Computed values

Rh2CuAl [P4/mmm] | r²SCAN+rVV10 | formation energy per atom: -0.56 eV/atom
RbLiSnCl₆ [P312], at 1 GPa | PBEsol | cell volume per atom: 27.8 Å^3/atom
Ti₂Sn [P6₃/mmc] | MS2 | DOS near EF (about ±0.2 eV): 0.520 states/eV per atom
CaLaPt2Zn2 [P-3m1] | r2SCAN | cell volume per atom: 21.4 Å^3/atom
Ti₂NSb [P6₃/mmc] | r2SCAN | DOS near EF (about ±0.2 eV): 0.481 states/eV per atom
NbAgIn₂ [P4/mmm] | LDA | formation energy per atom: -0.03 eV/atom
Pd5Zn [C2/m] | r2SCAN | DOS near EF (about ±0.4 eV): 1.075 states/eV per atom
MgCdTe2 [P-4m2], at 1.5 GPa | PBEsol | cell volume per atom: 32.6 Å^3/atom
ZrCuSn [P6̄m2] | PET-OMat-S (machine-learned potential) | Debye temperature from elastic constants: 335.9 K
Nb₂Ni₄Al₃Ge₃ [I4/mmm], at 5 GPa | r2SCAN | DOS near EF (about ±0.4 eV): 0.309 states/eV per atom
MgZnSeTe [Cc] | HSE06 | average electron effective mass: 0.16 mₑ
La₆As₂SbBi₃ [C2/m], at 6 GPa | HSE06 | calculated VBM–CBM gap: 0.00 eV
HfNiP [P6₃/mmc] | r2SCAN | formation energy per atom: -1.15 eV/atom
orthorhombic indium orthovanadate, +2.25% shear strain between [010] and [001] | BLYP (remark: without LO-TO splitting) | ω_max(Γ): 893 cm^-1 [experiment: unstrained InVO4 (Cmcm): highest zone-centre phonon 918 cm⁻¹ (Raman)]
Ca₄TeSeF₄ [Cmmm] | LDA | calculated VBM–CBM gap: 2.12 eV
RuPtO₄ [Cmmm], -2.4% biaxial strain in the (001) plane | SevenNet-0 (machine-learned potential) (remark: without LO-TO splitting) | ω_max(Γ): 725 cm^-1